K2Li2ZrSe4 (C222)
functional: vdW-DF2
volume: 30.4 Å³/atom

GeZr₂C₃ (P3m1)
functional: GGA-PBEsol
min. optical phonon freq. at Γ (imag. as negative): 37.98 cm^-1

TiPtS₃Se (P3m1), (0001) in-plane biaxial strain of +1.6%
functional: HISS+SOC
theoretical bandgap energy: 0.70 eV

AlGaP₂O₈ (C2)
functional: r2SCAN+rVV10
formation energy per atom: -2.60 eV/atom

TaWCu₂ (Pm)
functional: PET-OMat-S (machine-learned potential)
volume: 14.5 Å³/atom

Cs2KRbCa4Sb4 (I4mm)
functional: optB88-vdW
remark: doubtful
hole effective mass (harmonic mean over directions): 3.487 m_e

CdSe (P4₂/mnm)
functional: SCAN
volume: 30.1 Å³/atom
measured: CdSe (P63mc): volume = 28.05 Å³/atom (diffraction)

LaHfNi₂Ge₂ (P3̄m1), in the unit cell of LaTiNi₂Ge₂
functional: HSE
theoretical bandgap energy: 0.00 eV

Ba₃MgO₄ (Cmmm)
functional: LDA
electron band mass: 0.57 m_e

Pb4ZnS4Se (R3m)
functional: r2SCAN+rVV10
volume: 30.9 Å³/atom

TaV₃Si₂C₂ (P3m1), in the unit cell of TaV₃Ga₂C₂
functional: WC
density of states N(E) averaged over approximately EF ± 0.2 eV: 0.720 states/eV per atom

La₂TeH₄ (R3̄m)
functional: r²SCAN
min. optical phonon freq. at Γ (imag. as negative): 80.60 cm^-1

LaYCu2 (Amm2)
functional: HSE
density of states N(E) averaged over approximately EF ± 0.2 eV: 0.700 states/eV per atom
mean Fermi velocity ⟨vF⟩: 3.352 10⁵ m/s

Zr₃PdPt₂Zn₃In₃ (Imm2), pressurized to 20 GPa
functional: HSE
density of states N(E) averaged over approximately EF ± 0.4 eV: 0.278 states/eV per atom

Cd₃PbTe₄ (Pmm2)
functional: r2SCAN+rVV10
volume: 37.5 Å³/atom

c-BN
functional: GGA-PBEsol
static dielectric constant ε0: 6.9
measured: static permittivity = 7.1 (cubic, 300 K, IR reflectivity)